With hybrid DFT (HSE06), we obtain for Ac<sub>3</sub>AlS<sub>6</sub> (space group Cmc2<sub>1</sub>, No. 36) a calculated electronic band gap of 3.35 eV.
With r2SCAN+rVV10, we obtain for Sc<sub>3</sub>Te<sub>4</sub> (space group R-3m, No. 166) a calculated electronic band gap of 0.00 eV.
Calculations on lutetium oxysulfide (space group P-3m1, No. 164) with hybrid DFT (HSE06) yield a calculated electronic band gap of 4.19 eV. Experiment gives Lu2O2S (P-3m1) an optical gap of 4.48 eV (at an unstated temperature, by diffuse reflectance, on a powder).
With hybrid DFT (HSE06), we obtain for scheelite-type thorium germanate a calculated electronic band gap of 6.02 eV.